Computed values

thorium cobalt silicide ThCoSi (space group #109), (1 1 0) surface plane
functional: r2SCAN+rVV10
surface energy per unit area: 1.7 J m-2

Re-Ga compound ReGa (space group #129)
functional: DFT (PBE)
ΔHf: 0.0 eV atom⁻¹

CaBiHgO3 (space group P-3m1)
functional: HSE06 hybrid DFT
calculated minimum direct band gap: 0.62 eV

NbS2Br2 (space group #2)
functional: r2SCAN+rVV10
density: 4.30 g/cm^3
energy above the convex hull of competing phases: -52 meV per atom
cohesive energy of the solid: 4.19 eV atom⁻¹

La-Re-Al compound LaRe4Al8 (space group #139)
functional: r2SCAN meta-GGA
average volume per atom: 17 Å^3/atom

β-BaCu4S3
functional: HSE06 hybrid DFT
calculated minimum direct band gap: 1.20 eV

triclinic Mn4Al11 (0 1 0) surface
functional: RPBE
Ead of Cl using RPBE: -1.28 eV

TiN-gated GaN with a 10-monolayer nitride barrier (layer sequence 9×Al, 1×Ga) and In in channel monolayer 4 at strain ε = −2.2%
functional: LDA
remark: planes in order from the GaN
sheet carrier density ns: 19.3 10¹²/cm²
buckling of the flattest nitride plane: 0.58 Å
electron gas depth: 7.77 Å
subband splitting ΔE: 1.18 eV

NaY2Ru (space group Fm-3m), (100) surface
functional: r2SCAN+rVV10
work function φ: 2.9 eV

barium iron oxide BaFeO3 (space group #164)
functional: r2SCAN+U
density: 5.67 g/cm^3
experimental value: BaFeO3 (perovskite type): density 6.303 g/cm³ (X-ray cell volume)

MgHgSb (space group Pnma), no spin
functional: r2SCAN meta-GGA
ΔHf: -0.2 eV atom⁻¹

YScAu (space group Pnma), (001) surface
functional: r2SCAN meta-GGA
surface energy per unit area: 1.4 J m-2

cesium copper iodide CsCu2I3 (space group #63)
functional: r2SCAN+rVV10
net spin moment: 0.0 Bohr magnetons per atom

FeSi-type OsSi (2 1 0) surface (space group #198)
functional: r2SCAN meta-GGA
work function φ: 4.9 eV

cesium actinium telluride CsAcTe2 (space group #225)
functional: r2SCAN+rVV10
calculated minimum direct band gap: 1.37 eV

Ca2Pt2Cd (space group Immm), (001) surface
functional: r2SCAN meta-GGA
work function φ: 2.4 eV

cesium oxide Cs2O (space group #164)
functional: the Bethe-Salpeter equation (on r2SCAN's bands)
Eb^BSE (lowest singlet exciton): 0.483 eV
E(first non-dark singlet) − E(S1): 0.000 meV
energy of the lowest singlet exciton relative to the lowest triplet: 30.0 meV

thallium palladium selenide TlPd2Se3 (space group #166)
functional: r2SCAN+rVV10
density: 7.77 g/cm^3
energy above the convex hull of competing phases: 11 meV per atom
cohesive energy of the solid: 3.66 eV atom⁻¹

Cs2Ru3Rh3P5 (space group I-4m2)
functional: r2SCAN+rVV10
density: 6.53 g/cm^3
energy above the convex hull of competing phases: 36 meV per atom
cohesive energy of the solid: 5.14 eV atom⁻¹
electronic DOS g(EF): 0.25 per eV per atom

TiN on 1.8 nm HfO2 and 0.78 nm SiO2, cap plane with 1 Y
functional: LDA
Vth: -0.270 V
channel charge density: 14.8 10¹²/cm²
Φm,eff: 3.94 eV
work of separation: 5.35 J m-2

Ca3(PO4)2 (space group R-3m)
functional: r2SCAN meta-GGA
average volume per atom: 11 Å^3/atom
experimental value: volume 11.42 Å³/atom (diffraction)

Hf-Os-Pt compound HfOsPt2 (space group #164)
functional: r2SCAN meta-GGA
ΔHf: -0.8 eV atom⁻¹

GaOCl (space group Pca21)
functional: HSE06 hybrid DFT
calculated minimum direct band gap: 4.34 eV

defective ZrO2 (monoclinic, atoms added: 1 N + 1 Ti + 1 H, atoms removed: 1 Zr, charge state: −2, structure ID 485866)
functional: PBEsol
energy change from the start: -2.17 eV